{"compound": "triclinic In₂GaPAs₂", "space_group": "P1", "method": "B3LYP", "computed largest energy gap near the Fermi level [eV]": 0.774, "computed E_LUMO − E_HOMO [eV]": 0.774}
{"compound": "monoclinic LaScSi₂O₇", "space_group": "C2", "method": "r²SCAN", "computed largest energy gap near the Fermi level [eV]": 5.218, "computed E_LUMO − E_HOMO [eV]": 5.218}
{"compound": "trigonal ordered In₀.₅Ga₀.₅S₀.₁₂₅Se₀.₈₇₅", "space_group": "P3m1", "method": "PBE+D3(BJ)", "computed largest energy gap near the Fermi level [eV]": 0.429, "computed E_LUMO − E_HOMO [eV]": 0.429}
{"compound": "triclinic ordered Ge₀.₇₅Si₀.₂₅", "space_group": "P1̄", "system": "neutral native Ge interstitial, 32-atom cell", "method": "r²SCAN+D3(BJ)", "computed largest energy gap near the Fermi level [eV]": 0.444, "computed E_LUMO − E_HOMO [eV]": 0.000}
{"compound": "monoclinic ordered Sc₀.₅In₀.₅N", "space_group": "P2/m", "system": "neutral In vacancy (site 2 of 2), 24-atom cell", "method": "PBEsol", "computed largest energy gap near the Fermi level [eV]": 1.593, "computed E_LUMO − E_HOMO [eV]": 0.000}
{"compound": "trigonal Sn₃S₅Se", "space_group": "P3m1", "method": "HSE06", "computed largest energy gap near the Fermi level [eV]": 1.483, "computed E_LUMO − E_HOMO [eV]": 1.483}
{"compound": "SnGeO4", "space_group": "P2/c", "method": "HSE06", "computed largest energy gap near the Fermi level [eV]": 3.532, "computed E_LUMO − E_HOMO [eV]": 3.532}
{"compound": "tetragonal SrSe₂", "space_group": "I4/mcm", "method": "HSE06", "computed largest energy gap near the Fermi level [eV]": 1.418, "computed E_LUMO − E_HOMO [eV]": 1.418}
{"compound": "rhombohedral ordered In₀.₆Al₀.₄As", "space_group": "R3m", "system": "Mg-on-In substitution (site 2 of 3), 1 in 12", "method": "r²SCAN+rVV10", "computed largest energy gap near the Fermi level [eV]": 0.775, "computed E_LUMO − E_HOMO [eV]": 0.000}
{"compound": "rhombohedral Y₂Sc₂InN₅", "space_group": "R3m", "system": "Sn-on-In substitution, 1 in 4", "method": "r²SCAN", "computed largest energy gap near the Fermi level [eV]": 0.907, "computed E_LUMO − E_HOMO [eV]": 0.000}
{"compound": "ZnS", "space_group": "P3m1", "system": "Cl substituting for S (site 8 of 8), 12.5% Cl", "expt.": "undoped ZnS (sphalerite, F-43m): band gap = 3.6 eV (at Γ)", "method": "RPBE", "computed largest energy gap near the Fermi level [eV]": 0.870, "computed E_LUMO − E_HOMO [eV]": 0.000}
{"compound": "rhombohedral ordered Al₀.₅In₁.₅S₃", "space_group": "R3", "system": "Sn-on-Al substitution, 1 in 4", "method": "PBE+D3", "remark": "doubtful: the moment doesn't fit the electron count, so bands are partly filled on this k-mesh", "computed largest energy gap near the Fermi level [eV]": 0.585, "computed E_LUMO − E_HOMO [eV]": 0.000}
{"compound": "triclinic Te₅Se₇", "space_group": "P1", "system": "neutral Te vacancy (site 2 of 5), 36-atom cell", "method": "HSE03", "computed largest energy gap near the Fermi level [eV]": 0.610, "computed E_LUMO − E_HOMO [eV]": 0.610}
{"compound": "rhombohedral MoSSe", "space_group": "R3m", "system": "Cl-on-S substitution, under -3% of biaxial strain in the (0001) plane (on the ordered crystal's own axes), 6.25% Cl", "expt.": "MoSSe (P3m1): optical gap = 1.78 eV (film, 1 layer, 0 K, photoluminescence of the neutral exciton)", "method": "RPBE", "computed largest energy gap near the Fermi level [eV]": 0.848, "computed E_LUMO − E_HOMO [eV]": 0.000}
{"compound": "orthorhombic ordered Hf₀.₅Ti₀.₅GeO₄", "space_group": "Immm", "system": "neutral O vacancy (next to 1 Ge, 1 Hf and 1 Ti), 36-atom cell", "method": "PBE0", "computed largest energy gap near the Fermi level [eV]": 3.254, "computed E_LUMO − E_HOMO [eV]": 3.254}
{"compound": "tetragonal ordered Mg₀.₅Zn₀.₅O", "space_group": "P4̄m2", "system": "neutral Zn vacancy, 32-atom cell", "expt.": "Mg0.5Zn0.5O (alloy, P63mc): band gap = 4.5 eV (film)", "method": "mBJ", "computed largest energy gap near the Fermi level [eV]": 3.138, "computed E_LUMO − E_HOMO [eV]": 0.000}
{"compound": "rhombohedral ScGaO₃", "space_group": "R3c", "system": "N-on-O substitution, 8.33% N", "method": "PBE", "computed largest energy gap near the Fermi level [eV]": 2.027, "computed E_LUMO − E_HOMO [eV]": 0.686}
{"compound": "orthorhombic ordered Sn₀.₇₅Si₀.₂₅O₂", "space_group": "Cmmm", "system": "neutral interstitial H, 24-atom cell", "method": "mBJ", "computed largest energy gap near the Fermi level [eV]": 2.629, "computed E_LUMO − E_HOMO [eV]": 0.000}
{"compound": "monoclinic SnGe₂O₆", "space_group": "C2", "system": "Bi-on-Sn substitution, 1 in 4", "method": "HSE06+D3(BJ)", "computed largest energy gap near the Fermi level [eV]": 1.676, "computed E_LUMO − E_HOMO [eV]": 1.476, "M_tot per cell [μ_B]": 1, "maximum atom-resolved spin moment [μ_B]": 0.200}
{"compound": "tetragonal Ba₃Zr₂O₇", "space_group": "I4/mmm", "system": "As-on-O substitution (site 2 of 3), 7.14% As", "method": "rSCAN", "computed largest energy gap near the Fermi level [eV]": 1.592, "computed E_LUMO − E_HOMO [eV]": 0.000}
{"compound": "orthorhombic KLiHfN₂", "space_group": "Pmm2", "system": "neutral Hf vacancy, 30-atom cell", "method": "PBE", "computed largest energy gap near the Fermi level [eV]": 1.734, "computed E_LUMO − E_HOMO [eV]": 0.000}
{"compound": "1T-SnSSe", "system": "Cl-on-S substitution, 1 in 9", "expt.": "SnSSe (alloy, P-3m1): band gap = 1.59 eV (nanostructure, diffuse reflectance)", "method": "PBE+D3(BJ)", "computed largest energy gap near the Fermi level [eV]": 0.730, "computed E_LUMO − E_HOMO [eV]": 0.000}
{"compound": "rhombohedral ordered In₀.₅Ga₀.₅P₀.₂₅As₀.₇₅", "space_group": "R3m", "method": "PBE0", "computed largest energy gap near the Fermi level [eV]": 1.439, "computed E_LUMO − E_HOMO [eV]": 1.439}
{"compound": "cubic ordered Mg₀.₅Zn₀.₅In₂O₄", "space_group": "F4̄3m", "system": "F-on-O substitution (next to 3 In and 1 Zn), 3.12% F", "method": "r²SCAN", "computed largest energy gap near the Fermi level [eV]": 2.026, "computed E_LUMO − E_HOMO [eV]": 0.000}
{"compound": "triclinic Li₅TiP₃", "space_group": "P1̄", "method": "HSE06", "computed largest energy gap near the Fermi level [eV]": 1.329, "computed E_LUMO − E_HOMO [eV]": 1.329}
{"compound": "Sb₂Se₂Te", "system": "Si-on-Sb substitution (next to 6 Se) in a sheet, under -1.6% of biaxial strain in its plane, 25% Si", "method": "PW91", "computed largest energy gap near the Fermi level [eV]": 0.374, "computed E_LUMO − E_HOMO [eV]": 0.000}
{"compound": "WSeS", "space_group": "P-3m1", "system": "neutral S vacancy (site 2 of 2), 36-atom cell", "expt.": "WSeS (P3m1): optical gap = 1.84 eV (film, 1 layer, photoluminescence band centre)", "method": "PBE+D3(BJ)", "computed largest energy gap near the Fermi level [eV]": 0.281, "computed E_LUMO − E_HOMO [eV]": 0.281}
{"compound": "orthorhombic ordered Mg₀.₅Zn₀.₅Te", "space_group": "Pmn2₁", "system": "neutral Zn-on-Te antisite defect (next to 3 Mg and 1 Zn), 32-atom cell", "method": "PBE", "computed largest energy gap near the Fermi level [eV]": 0.881, "computed E_LUMO − E_HOMO [eV]": 0.690}
{"compound": "monoclinic ordered Ga₀.₇₅Al₀.₂₅N", "space_group": "Cm", "system": "Zn-on-Ga substitution (site 1 of 6), 8.33% Zn", "expt.": "Ga0.75Al0.25N (alloy): optical gap = 4.2 eV (film, nanostructure, 10 K, approximate absorption edge, waveguide layer in GaN quantum dot heterostructure, photoluminescence excitation)", "method": "LDA", "computed largest energy gap near the Fermi level [eV]": 2.142, "computed E_LUMO − E_HOMO [eV]": 0.000}
{"compound": "tetragonal ordered Zr₀.₇₅Ti₀.₂₅O₂", "space_group": "I4̄2m", "method": "mBJ", "computed largest energy gap near the Fermi level [eV]": 4.273, "computed E_LUMO − E_HOMO [eV]": 4.273}
{"compound": "WMoSSe3", "space_group": "Cm", "system": "neutral W-on-Mo antisite (next to 3 S and 3 Se), 24-atom cell", "method": "PBE0@PBE", "computed largest energy gap near the Fermi level [eV]": 1.959, "computed E_LUMO − E_HOMO [eV]": 1.959}
{"compound": "zincblende gallium(III) phosphide", "space_group": "F4̄3m", "system": "As-on-P substitution, 1 in 16", "expt.": "undoped GaP (zinc blende, F-43m): band gap = 2.26 eV (indirect)", "method": "SCAN", "computed largest energy gap near the Fermi level [eV]": 1.807, "computed E_LUMO − E_HOMO [eV]": 1.807}